r2SCAN meta-GGA run on La₃B₂C₂N₂ (space group C2/m, No. 12), -0.5% biaxial strain in the (100) plane finished: mean atomic volume = 15.8 A^3/atom
r2SCAN+D3(BJ)+SOC run on ScI₃ (space group Cmcm, No. 63) finished: mean atomic volume = 37.5 A^3/atom
HSE06 hybrid DFT run on Np (space group P4/nmm, No. 129) finished: mean atomic volume = 17.8 A^3/atom; vs observed: Np (Pnma): volume = 19.22 Å³/atom (diffraction)
rVV10 run on CH₄N₂Se (space group Pmc2₁, No. 26), at 3 GPa finished: mean atomic volume = 9.9 A^3/atom
r2SCAN meta-GGA run on Co₂Pd₂Cu (space group I4mm, No. 107) finished: mean atomic volume = 12.7 A^3/atom
r2SCAN meta-GGA run on ZrV₃O₈ (space group Cm, No. 8) finished: mean atomic volume = 12.2 A^3/atom
SevenNet-0 (machine-learned potential) run on La2OSeF2 (space group R-3m), at 16 GPa finished: mean atomic volume = 16.3 A^3/atom
DFT (PBEsol) run on Hf₂Ni₃Si₄ (space group P-3m1, No. 164) finished: mean atomic volume = 15.0 A^3/atom
MACE-MPA-0 (machine-learned potential) run on thortveitite-type In₂Si₂O₇ finished: mean atomic volume = 12.4 A^3/atom; vs observed: volume = 11.89 Å³/atom (300 K, diffraction)
DFT (PBEsol) run on ordered In₀.₅Ga₀.₅Sb (space group P-4m2, No. 115) finished: mean atomic volume = 25.0 A^3/atom
SevenNet-l3i5 (machine-learned potential) run on Sc₅AgS₈ (space group F-43m, No. 216), -0.5% biaxial strain in the (111) plane finished: mean atomic volume = 22.2 A^3/atom
vdW-DF run on β-In₂Se₃ finished: mean atomic volume = 28.8 A^3/atom; vs observed: volume = 27.85 Å³/atom (diffraction)
r2SCAN+D3(BJ)-ATM run on Nb₂TaC₂ (space group C2/c, No. 15) finished: mean atomic volume = 13.0 A^3/atom
HSE06 hybrid DFT run on Pt₂Co₃Si₄ (space group P3m1, No. 156) finished: mean atomic volume = 13.4 A^3/atom
PET-OMat-S (machine-learned potential) run on Ag₂ZnSnS₄ (space group P-42c, No. 112) finished: mean atomic volume = 23.6 A^3/atom
rev-vdW-DF2 run on Mo₃SSe₅ (space group Cm, No. 8), +1.5% biaxial strain in the (001) plane finished: mean atomic volume = 20.6 A^3/atom
PET-OMAD-S (machine-learned potential) run on Mg2Pb5S5Se2 (space group R3m) finished: mean atomic volume = 24.0 A^3/atom
DFT (PBEsol) run on Ni₂Cu (space group P-3m1, No. 164), +1.5% biaxial strain in the (0001) plane finished: mean atomic volume = 10.9 A^3/atom
r2SCAN meta-GGA run on PdInF₆ (space group P-1, No. 2), +2.4% uniaxial strain along [100] finished: mean atomic volume = 13.8 A^3/atom
AM05 run on CaPdCl₄ (space group I4/mcm, No. 140) finished: mean atomic volume = 23.1 A^3/atom
r2SCAN meta-GGA run on Sc2FeVO6 (space group R3) finished: mean atomic volume = 10.9 A^3/atom
PET-MAD-S 1.6 (machine-learned potential) run on ordered Ba₀.₅Sr₀.₅AuSH (space group P4mm, No. 99) finished: mean atomic volume = 19.7 A^3/atom
MACE-MPA-0 (machine-learned potential) run on In₃B₂PAs₄ (space group Imm2, No. 44) finished: mean atomic volume = 22.1 A^3/atom
r2SCAN meta-GGA run on Li5BiO5 (space group C2/m) finished: mean atomic volume = 10.5 A^3/atom; vs observed: Li5BiO5 (Cm): volume = 10.52 Å³/atom (diffraction)